Simulation summary

Compound	Space group	Method	Result	lab value
hexagonal SnV4B2Se	#187	r2SCAN	ρ_calc 6.645 g/cm3; average nearest-neighbor distance 2.260 Å; a-axis lattice constant 3.185 Å; unit cell dimension c 12.04 Å; mean B-site bond distance (CN = 6) 2.126 Å	-
elpasolite-type AlNaRb2F6	-	r2SCAN	ρ_calc 3.947 g/cm3; average nearest-neighbor distance 2.094 Å; a-axis lattice constant 8.260 Å; mean Rb-site bond distance (CN = 12) 2.930 Å	a = 8.309 Å (single crystal, single-crystal X-ray diffraction)